DFT results

orthorhombic perovskite BaZrS3, +3% (010) biaxial strain | PBEsol | lattice constant a: 7.295 Å | unit-cell edge length b: 9.764 Å | length of lattice vector c: 7.158 Å | theoretical density: 4.231 g/cm3 | average nearest-neighbour interatomic distance: 2.670 Å | minimum distance from Ba to its nearest neighbors: 3.180 Å; vs measured: BaZrS3 (Pnma): a = 7.076, b = 9.991, c = 7.027 Å (single crystal, 296 K, single-crystal X-ray diffraction, on the paper's own axes)
SnSi7C8 (space group R3m) | PBE | volume per atom: 11.2 Å3/atom
TiSi (space group Cmmm), [001] axis strained uniaxially by -1% | PBEsol | first-shell Ti bond distance (max.): 2.797 Å | mean strain normal to the load axis: 0.410 %
Tm2Mn12P7 (space group P-6) | PBE | lattice constant a: 9.256 Å | length of lattice vector c: 3.581 Å
HfTaC2 (space group R-3m) | PBE | DOS within ~0.2 eV of E_F: 0.284 states/eV per atom | ⟨v_F⟩: 7.326 10⁵ m/s
CsH2SbO4 (space group P2_1) | MACE-MPA-0 (machine-learned potential) | volume per atom: 18.7 Å3/atom
TiMoN2 (space group R-3m) | MACE-MPA-0 (machine-learned potential) | ΔH_f: -0.98 eV atom⁻¹
orthorhombic SiS2, at p = 2 GPa | revPBE+D3(BJ) | m_e*: 0.72 mₑ